{"formula": "LiScS2", "sg": "R-3m", "xc": "r²SCAN", "electron density-of-states effective mass [m_0]": 1.6, "effective density of states at the conduction band edge at 300 K [per cm³]": 5.2e+19, "E_CB2 − E_CB1 [eV]": 1.88, "valence-band hole effective mass [m_0]": 0.78, "hole density-of-states effective mass [m_0]": 2.1, "300 K effective density of valence-band states NV [per cm³]": 7.5e+19}
{"formula": "ScAg₂Al", "sg": "P6₃/mmc", "xc": "r²SCAN", "incompressibility [GPa]": 100}
{"formula": "TbZnSn", "sg": "P6₃/mmc", "xc": "r²SCAN", "interband part of Im ε(ω) at a photon energy of 0.5 eV": 3.4, "interband part of Im ε(ω) at a photon energy of 0.75 eV": 10, "interband part of Im ε(ω) at a photon energy of 1 eV": 20, "interband part of Im ε(ω) at a photon energy of 1.25 eV": 24, "interband part of Im ε(ω) at a photon energy of 1.5 eV": 26, "interband part of Im ε(ω) at a photon energy of 2 eV": 27}
{"formula": "Sr₂Mn₂O₅", "sg": "P4/mmm", "measured": "Sr2Mn2O5 (Pbam): volume = 12.58 Å³/atom (diffraction)", "xc": "r2SCAN+U", "volume [Å³ per atom]": 12.8}